DFT-r2SCAN gives RaCrSeO₆ in P312, #149 (external pressure of 6 GPa) a volume of 13.6 Å³/atom.
WC gives Pd₃Se₄ in C2/m, #12 (uniaxial strain ε = -1% along [100]) a D(E) averaged from about 0.2 eV below to about 0.2 eV above E_F of 0.466 states/eV per atom.
PET-OMat-S (machine-learned potential) gives FeCoPtNi in Pmmm, #47 (uniaxial strain ε = +1.5% along [010]) a volume of 12.4 Å³/atom.
DFT-HSE06 gives Ga2SSeTe in Cm a lattice constant a of 12.82 Å, a b lattice parameter of 3.938 Å, a c-axis lattice parameter of 5.806 Å, a ρ_calc of 4.674 g/cc, a mean nearest-neighbour distance of 2.385 Å and a lattice angle β of the conventional cell of 113.7 degrees.
DFT-r2SCAN gives Au₂In₂Sb in P3m1, #156 (external pressure of 3 GPa) a volume of 23.5 Å³/atom.
OFR2 gives Co4Hf2Si3Ge in Amm2 (remark: doubtful: it includes the strain energy of another functional's geometry) a formation enthalpy of -0.66 eV/atom.
DFT-r2SCAN predicts that Si₇C in Pm, #6 (+3% biaxial strain parallel to (100)) has a D(E) averaged from about 0.2 eV below to about 0.2 eV above E_F of 0.050 states/eV per atom, a strain energy per atom of 24.27 meV atom⁻¹ and an average in-plane normal stress (+ tensile, − compressive) of 7.113 GPa.
rMS-RPBEl gives MnAl12 in Im-3 (-0.75% biaxial strain in the (001) plane) a D(E) averaged from about 0.4 eV below to about 0.4 eV above E_F of 0.275 states/eV per atom, a strain energy per atom of 1.332 meV atom⁻¹ and an average in-plane normal stress (+ tensile, − compressive) of -1.683 GPa.
DFT-PBEsol gives Sr₃SnTe₄ in Pmm2, #25 a volume of 35.2 Å³/atom.
PET-OMat-S (machine-learned potential) gives Co₃Zn₂Ga in P-3m1, #164 an elastic modulus C44 of 67.01 GPa, a polycrystalline Poisson's ratio ν (Hill average) of 0.297, a polycrystalline longitudinal elastic wave velocity v_l of 5.530 km/s, a polycrystalline shear wave velocity of 2.972 km/s and a Debye temperature from elastic constants of 432.7 K.
OFR2 predicts that Ti4InC2O in P-6m2 has a calculated bandgap of 0.00 eV.
DFT-r2SCAN gives ordered Hf₀.₅Zr₀.₂₅Ti₀.₂₅O₂ in Pm, #6 (uniaxial strain ε = +3% along [001]) a directional harmonic mean hole mass ⟨1/m_h*⟩⁻¹ of 3.000 m_e.
DFT-r2SCAN predicts that Mn₃CoIn₄ in P4/mmm, #123 has a formation enthalpy of 0.05 eV/atom.
DFT-HSE06 predicts that WO₃ in P4/nmm, #129 (strained +2.25% in shear between [100] and [001]) (remark: doubtful) has a directional harmonic mean hole mass ⟨1/m_h*⟩⁻¹ of 1.532 m_e.
DFT-r2SCAN predicts that CaTiGe2O7 in C2 (+0.5% biaxial strain in the (001) plane) has a strain energy per atom of 0.286 meV atom⁻¹ and an average in-plane normal stress (+ tensile, − compressive) of 0.963 GPa.
M06 predicts that Cu3N in Pm-3m (+3.6% shear strain between [001] and [110]) has a calculated minimum direct energy gap of 2.366 eV. Experimentally, Cu3N (Pm-3m) has a smallest direct gap of 2.15 eV (film, direct, activated reactive evaporation).
optB86b-vdW gives LuNiP₂ in P4/nmm, #129 (remark: doubtful: it includes the strain energy of another functional's geometry) a formation enthalpy of -0.98 eV/atom.
OFR2 predicts that GaAlNAs in P3m1, #156 has a volume of 16.5 Å³/atom.
DFT-r2SCAN predicts that AgGaTe2 in F-43m has a volume of 31.2 Å³/atom. Measurements on AgGaTe2 (I-42d) find a volume of 29.51 Å³/atom (diffraction).
DFT-PBEsol gives Fe₂PdAl₂B₂ in Cmmm, #65 (-1.6% biaxial strain parallel to (001)) a lattice constant a of 2.830 Å, a b lattice parameter of 17.61 Å, a c-axis lattice parameter of 2.856 Å, a ρ_calc of 6.851 g/cc, a mean nearest-neighbour distance of 2.110 Å and a shortest Pd nearest-neighbour distance of 2.604 Å.
r2SCAN+rVV10 gives NbOI₃ in C2, #5 a calculated minimum direct energy gap of 1.032 eV.
r2SCAN+D3(BJ) gives C4F6 in R-3m (remark: doubtful: two programs disagree under rVV10) a volume of 13.6 Å³/atom.
PET-OMat-S (machine-learned potential) predicts that ZrPdAuTl in F-43m, #216 has a formation enthalpy of -0.34 eV/atom.
DFT-r2SCAN predicts that URhGa₅ in P4/mmm, #123 (uniaxial strain ε = +2.4% along [100]) (remark: without LO-TO splitting) has a highest Γ-point phonon frequency of 255 cm-1.
PET-OMat-S (machine-learned potential) predicts that CoPtRu₂Si₅ in P3m1, #156 has a bulk modulus of 168 GPa.
HSE06+D3(BJ) gives C₆H₁₀Se₆ in C2, #5 (external pressure of 6 GPa) a volume of 11.2 Å³/atom.
DFT-HSE06 predicts that SrAuBi in I4₁md, #109 has a calculated bandgap of 0.00 eV.
DFT-PBEsol predicts that AuGeSb in F-43m, #216 has a D(E) averaged from about 0.2 eV below to about 0.2 eV above E_F of 0.271 states/eV per atom and a ⟨v_F⟩ of 7.773 10⁵ m/s.
DFT (LDA) gives Mg4IrNiIn2 in P-6m2 a volume of 18.1 Å³/atom.
DFT-PBEsol gives CsMnCl₃ in Pm-3m, #221 ((001)-plane biaxial strain: +3%, cell clamped out of plane) a net magnetic moment μ of 0.00 μB/atom.
DFT-r2SCAN predicts that ordered Cs₀.₅Na₀.₅Br in P4/nmm, #129 (+1.5% biaxial strain parallel to (001)) has a strain energy per atom of 1.818 meV atom⁻¹ and an average in-plane normal stress (+ tensile, − compressive) of 0.521 GPa.
DFT (LDA) gives TiCo₇ in Fm-3m, #225 (-0.75% biaxial strain parallel to (001)) a volume of 10.3 Å³/atom.